Simulation summary

ordered Ga0.75Al0.25As (space group Cm, monoclinic) (biaxially strained by -0.5% in the (001) plane) was studied in MACE-MPA-0 (machine-learned potential) (remark: without LO-TO splitting), where its top zone-centre optical mode equals 334 cm^-1.

Within PET-OMat-S (machine-learned potential), a sheet of lithium bromide LiBr (remark: without LO-TO splitting) is found to have a top zone-centre optical mode of 309 cm^-1.

Within PBEsol, TiO2 (space group P3221) (on the lattice of SnO2) (remark: without LO-TO splitting) is found to have a top zone-centre optical mode of 935 cm^-1. Measurements on unstrained TiO2 (rutile, P42/mnm) find a highest zone-centre phonon of 826 cm⁻¹ (B2g, highest Raman-active mode).

the calcium fluoride CaF2 (space group Fm-3m, cubic) was studied in PBEsol (remark: without LO-TO splitting), where its top zone-centre optical mode equals 320 cm^-1. In the lab, CaF2 (Fm-3m) shows a highest zone-centre phonon of 320 cm⁻¹ (fluorite, Raman spectroscopy).

the titanium niobium selenide TiNbSe4 (space group Cmmm, orthorhombic) was studied in MACE-MPA-0 (machine-learned potential) (remark: without LO-TO splitting), where its top zone-centre optical mode equals 245 cm^-1.

Within r²SCAN, the rubidium cadmium antimonide RbCdSb (space group P4/nmm, tetragonal) (biaxially strained by +1.2% in the (001) plane) (remark: without LO-TO splitting) is found to have a top zone-centre optical mode of 135 cm^-1.

Within SevenNet-l3i5 (machine-learned potential), alpha-Bi (remark: without LO-TO splitting) is found to have a top zone-centre optical mode of 109 cm^-1. In the lab, Bi (R-3m) shows a highest zone-centre phonon of 100 cm⁻¹ (rhombohedral, inelastic neutron scattering).

Within PET-OMAD-S (machine-learned potential), SrGaSb (space group R3) (remark: without LO-TO splitting) is found to have a top zone-centre optical mode of 216 cm^-1.

smithsonite (ZnCO3) (space group R-3c) (+0.5% biaxial strain in the (0001) plane) was studied in PBEsol (remark: without LO-TO splitting), where its top zone-centre optical mode equals 1400 cm^-1. As measured, unstrained ZnCO3 (R-3c) has a highest zone-centre phonon of 1408 cm⁻¹ (powder, Raman).

Within MACE-MPA-0 (machine-learned potential), the indium gallium aluminum oxide In2GaAlO6 (space group Cm, monoclinic) (remark: without LO-TO splitting) is found to have a top zone-centre optical mode of 676 cm^-1.

V3As2Se3 (space group P-62m) was studied in SevenNet-0 (machine-learned potential) (remark: without LO-TO splitting), where its top zone-centre optical mode equals 256 cm^-1.

2H-AsGa was studied in PBEsol (remark: without LO-TO splitting), where its top zone-centre optical mode equals 264 cm^-1. In the lab, AsGa (P63mc) shows a highest zone-centre phonon of 267 cm⁻¹ (nanostructure, Raman scattering at room temperature).

Within SevenNet-0 (machine-learned potential), the manganese iron oxide Mn2FeO3 (space group P-3m1, trigonal) (remark: without LO-TO splitting) is found to have a top zone-centre optical mode of 413 cm^-1.

Within PBE, the cobalt nickel silicide Co2NiSi6 (space group I4/mmm, tetragonal) (+2.4% biaxial strain in (001), no Poisson relaxation) (remark: without LO-TO splitting) is found to have a top zone-centre optical mode of 376 cm^-1.

hcp Zn (+2.25% biaxial strain in (11-20), no Poisson relaxation) was studied in PBEsol (remark: without LO-TO splitting), where its top zone-centre optical mode equals 139 cm^-1. When unstrained Zn (hcp, P63/mmc) is measured, the highest zone-centre phonon is 4.57 THz (80 K, Γ3+ mode).

ordered Si0.5Ge0.5 (space group Pmma, orthorhombic) (under uniaxial strain of -1.6% in the [001] direction) was studied in GFN1-xTB (tight binding) (remark: without LO-TO splitting), where its top zone-centre optical mode equals 439 cm^-1. As measured, Si0.5Ge0.5 (diamond-type random alloy, Fd-3m) has a highest zone-centre phonon of 490 cm⁻¹ (film, 300 K, Raman scattering).

ordered LaAl1.5In0.5 (space group Pmm2, orthorhombic) was studied in PET-OMat-S (machine-learned potential) (remark: without LO-TO splitting), where its top zone-centre optical mode equals 313 cm^-1.

Within rev-vdW-DF2, BN (space group Fmm2) (+2.4% biaxial strain in the (010) plane) (remark: without LO-TO splitting) is found to have a top zone-centre optical mode of 1214 cm^-1. Measurements on unstrained BN (hexagonal, AA' stacking, P63/mmc) find a highest zone-centre phonon of 1367 cm⁻¹ (infrared spectroscopy).

the Ni-Cu-Al compound NiCuAl2 (space group P4/mmm, tetragonal) (uniaxial [001] strain of +3%, laterally clamped) was studied in r²SCAN (remark: without LO-TO splitting), where its top zone-centre optical mode equals 332 cm^-1.

the Ag-Cu-Sn compound AgCu2Sn (space group P4/mmm, tetragonal) was studied in LDA (remark: without LO-TO splitting), where its top zone-centre optical mode equals 183 cm^-1.

Within PBEsol, rocksalt CdS (space group Fm-3m, cubic) (biaxially strained by +1.5% in the (001) plane) (remark: without LO-TO splitting) is found to have a top zone-centre optical mode of 169 cm^-1. As measured, CdS (F-43m) has a highest zone-centre phonon of 246 cm⁻¹ (film, 4.1 nm, 100 K, in situ resonant Raman).

the nickel phosphide Ni3P (space group Pm-3m, cubic) was studied in PBEsol (remark: without LO-TO splitting), where its top zone-centre optical mode equals 318 cm^-1.

Within SevenNet-l3i5 (machine-learned potential), GeHfO4 (space group I-4m2, tetragonal) (remark: without LO-TO splitting) is found to have a top zone-centre optical mode of 699 cm^-1.

ZrSiTe (space group P4/nmm) (+1% biaxial strain in the (100) plane) was studied in PBE+D3(BJ) (remark: without LO-TO splitting), where its top zone-centre optical mode equals 337 cm^-1.

Within PBE, B2 NiAl (space group Pm-3m) (remark: without LO-TO splitting) is found to have a top zone-centre optical mode of 293 cm^-1.

Within GFN1-xTB (tight binding), Ge3Sn (space group P63mc) (remark: without LO-TO splitting) is found to have a top zone-centre optical mode of 239 cm^-1.

Within MACE-MPA-0 (machine-learned potential), ordered In1.5Ga0.5S3 (space group R3, rhombohedral) (remark: without LO-TO splitting) is found to have a top zone-centre optical mode of 317 cm^-1.

Within PBE+D3(BJ), ordered AlSe0.75S0.25 (space group P3m1, trigonal) (biaxially strained by -1% in the (0001) plane) (remark: without LO-TO splitting) is found to have a top zone-centre optical mode of 478 cm^-1.

Within PBEsol, Al2AsGa2Sb3 (space group R3m, rhombohedral) (under uniaxial strain of -0.75% in the [0001] direction) (remark: without LO-TO splitting) is found to have a top zone-centre optical mode of 332 cm^-1.

Y2BiO2 (space group I4/mmm) (+1.5% biaxial strain in the (001) plane) was studied in PET-OMAD-S (machine-learned potential) (remark: without LO-TO splitting), where its top zone-centre optical mode equals 508 cm^-1.

Within MACE-MPA-0 (machine-learned potential), orthorhombic BaI2 (+4.5% biaxial strain in (001), no Poisson relaxation) (remark: without LO-TO splitting) is found to have a top zone-centre optical mode of 97 cm^-1.

HfNbN2 (space group I41/amd) was studied in PET-OMAD-S (machine-learned potential) (remark: without LO-TO splitting), where its top zone-centre optical mode equals 563 cm^-1.